DFT results

formula; space group; case; theory; remark; result; experiment
KMgSbBr4Cl2; C2, No. 5; -; DFT (PBEsol); -; volume 32 Å^3/atom; -
Sr2Ca2Mg; I4/mmm; (110) surface, 11.7 Å film; r2SCAN meta-GGA; -; surface energy σ 0.5 J m-2; -
NdFe4P12; Im-3; -; SOGGA11; -; "density of electronic states g(E) within roughly 0.4 eV on either side of the Fermi level 0.923 states/eV per atom; spin polarization near EF 28.15 %; maximum atom-resolved spin moment 2.888 Bohr magnetons"; -
InGaAl3Sb5; Imm2, No. 44; (010) surface plane, 4.4 Å film; mBEEF; -; ionization potential 5.3 eV; -
stannite Ag2ZnSnS4; -; -; r2SCAN meta-GGA; -; "elastic stiffness constant C44 16.77 GPa; Poisson's ratio (Voigt–Reuss–Hill average) 0.381; polycrystalline longitudinal sound velocity 4.179 km s⁻¹; polycrystalline transverse sound velocity 1.833 km s⁻¹; θD from elastic constants 217.0 K"; -
KTlSe3; Cmc21; -; DFT (PBEsol); -; ΔEf -0.5 eV per atom; -
CeY2Cd9; Immm; -; r2SCAN meta-GGA; -; net magnetization 0.1 μ_B/atom; -
Y4Hf2AsP5; C2/m; -; r2SCAN meta-GGA; -; "density of electronic states g(E) within roughly 0.4 eV on either side of the Fermi level 0.245 states/eV per atom; mixing energy relative to Y2HfP3 and Y2HfAs3 in the P-3m1 structure -1.077 meV per atom"; -
Ge4SiC; I-4m2; -; PBEsol+D3(BJ); -; density of electronic states g(E) within roughly 0.4 eV on either side of the Fermi level 0.110 states/eV per atom; -
Pb2SnSSe2; Imm2; (100) surface, 8.5 Å film; DFT-LDA; doubtful: it includes the strain energy of another functional's geometry; surface energy σ 0.4 J m-2; -
Ag14GaSn; Amm2; neutral Ag vacancy (site 7 of 7), 32-atom cell; HSE06 hybrid DFT; -; density of electronic states g(E) within roughly 0.4 eV on either side of the Fermi level 0.248 states/eV per atom; -
MnCo4Ni4; I4/mmm, No. 139; -; DFT (PBEsol); -; bulk modulus K 212 GPa; -
lacunar spinel Mo4AlS8; F-43m, No. 216; point defect W_Mo, 1 in 8; AM05; -; "density of electronic states g(E) within roughly 0.4 eV on either side of the Fermi level 0.519 states/eV per atom; net μ_spin per cell 0.000 Bohr magnetons; maximum atom-resolved spin moment 0.001 Bohr magnetons"; -
CaNi4O8; R-3m, No. 166; point defect S_O (site 1 of 2), 1 in 16; PBEsol+DMFT; -; "max. long-lived d moment (PM state) 1.795 Bohr magnetons; maximum short-time (τ = 0) d-shell moment 1.854 Bohr magnetons"; -
Mn3Rh2Pt; P-3m1, No. 164; -; HSE06 hybrid DFT; -; calculated energy gap 0.0 eV; -
Cs3CoH6; Fm-3m, No. 225; neutral point defect V_Cs (6-fold site), 30-atom cell; DFT (PBEsol); -; maximum atom-resolved spin moment 0.394 Bohr magnetons; -
SrH4O2I2; C2/m, No. 12; neutral point defect V_H, 27-atom cell; r2SCAN meta-GGA; -; "calculated largest energy gap near the Fermi level 2.987 eV; calculated HOMO-LUMO energy gap ΔEHL 1.484 eV"; -
Nb5Te4; I4/m, No. 87; (110) surface plane, 14.5 Å film; PET-MAD-S 1.6 (machine-learned potential); -; surface energy σ 0.4 J m-2; -
YAlSn2; P4/mmm, No. 123; neutral point defect H_i, 32-atom cell; TM; -; density of electronic states g(E) within roughly 0.4 eV on either side of the Fermi level 0.446 states/eV per atom; -
In2Te3; R-3c; (0001) surface, 10.0 Å film; r2SCAN meta-GGA; -; surface energy σ 0.0 J m-2; -
Hf2AuN; P6_3/mmc, No. 194; -; r2SCAN meta-GGA; -; "cell length a 3.248 Å; lattice parameter c 13.88 Å"; -
rock-salt CrN; Fm-3m, No. 225; -; TM; not the ground state; "density of electronic states g(E) within roughly 0.2 eV on either side of the Fermi level 0.884 states/eV per atom; ⟨vF⟩ 2.092 10⁵ m/s; spin polarization near EF 79.09 %; maximum atom-resolved spin moment 2.637 Bohr magnetons"; ordered moment = 2.4 μB (for Cr, in the orthorhombic phase below the Néel point, by neutron diffraction)
ordered Ga0.8Al0.2As; Cm, No. 8; (010) surface plane, 6.0 Å film; r2SCAN+D3(BJ); -; ionization potential 5.4 eV; -
WMoRhAl5; P4/mmm; Zn substituting for Al (next to 6 Al, 2 Mo, 2 Rh and 2 W), 1 in 20; r2SCAN+SOC; -; density of electronic states g(E) within roughly 0.4 eV on either side of the Fermi level 0.604 states/eV per atom; -